Calculated properties

## CsRbPbSnBi2 (space group P212121)
DFT-HSE06 results
calculated direct gap E$_{g}$^dir: 1.58 eV
calculated SOC-corrected band gap: 1.24 eV

## Ag$_{2}$SiTe$_{2}$Se (space group Cmc2$_{1}$)
DFT-HSE06 results
calculated direct gap E$_{g}$^dir: 1.45 eV

## HfRaTe$_{3}$ (space group Pnma)
DFT-HSE06 results
calculated direct gap E$_{g}$^dir: 0.85 eV

## PtLiSbS$_{2}$ (space group Pca2$_{1}$)
DFT-HSE06 results
calculated direct gap E$_{g}$^dir: 1.02 eV

## ZnCo$_{2}$O$_{4}$ (zinc cobaltite) (space group P4$_{1}$22)
DFT-HSE06 results
calculated direct gap E$_{g}$^dir: 2.44 eV
expt.: ZnCo2O4 (Fd-3m): optical gap = 2.26 eV (film, optical transmission)

## Zn$_{2}$Ge$_{3}$O$_{8}$ (space group P4$_{3}$32)
DFT-HSE06 results
calculated direct gap E$_{g}$^dir: 4.63 eV

## cubic scandia
r2SCAN0 results
calculated direct gap E$_{g}$^dir: 6.88 eV
D$_{calc}$: 3.89 g cm⁻³
expt.: band gap = 6.3 eV, density = 3860 kg/m³ (cubic)

## Bi$_{2}$Cu$_{3}$La$_{3}$Sb$_{2}$ (space group I2$_{1}$3)
DFT-HSE06 results
calculated direct gap E$_{g}$^dir: 0.58 eV

## CuCs$_{3}$SiTe$_{4}$ (space group P2$_{1}$2$_{1}$2$_{1}$)
DFT-HSE06 results
calculated direct gap E$_{g}$^dir: 2.24 eV
calculated SOC-corrected band gap: 2.11 eV
D$_{calc}$: 4.45 g cm⁻³
formation energy ΔE$_{cp}$ relative to the most competing phases: 22 meV per atom

## AlY$_{3}$Po$_{6}$ (space group Cmc2$_{1}$)
DFT-HSE06 results
calculated direct gap E$_{g}$^dir: 1.40 eV

## SnZn$_{2}$GeP$_{4}$ (space group I$\bar{4}$)
HSE06+D3 results
calculated direct gap E$_{g}$^dir: 2.04 eV
calculated SOC-corrected band gap: 1.93 eV
D$_{calc}$: 4.49 g cm⁻³
formation energy ΔE$_{cp}$ relative to the most competing phases: 6 meV per atom

## KGa5SnP6 (space group P3m1)
DFT-HSE06 results
calculated direct gap E$_{g}$^dir: 1.34 eV
D$_{calc}$: 3.96 g cm⁻³
formation energy ΔE$_{cp}$ relative to the most competing phases: 23 meV per atom

## LaCuZnSb2 (space group P3m1)
DFT-HSE06 results
calculated direct gap E$_{g}$^dir: 0.59 eV
D$_{calc}$: 6.61 g cm⁻³
formation energy ΔE$_{cp}$ relative to the most competing phases: 55 meV per atom

## Ca$_{4}$LiNaSb$_{2}$O$_{2}$ (space group I4/mmm)
DFT-HSE06 results
calculated direct gap E$_{g}$^dir: 1.13 eV

## BeSi$_{7}$B$_{55}$As$_{7}$ (space group P1)
DFT-HSE06 results
calculated direct gap E$_{g}$^dir: 2.22 eV

## SiAs$_{2}$O$_{7}$ (space group P6$_{3}$/m)
DFT-HSE06 results
calculated direct gap E$_{g}$^dir: 5.54 eV
D$_{calc}$: 3.73 g cm⁻³
formation energy ΔE$_{cp}$ relative to the most competing phases: 43 meV per atom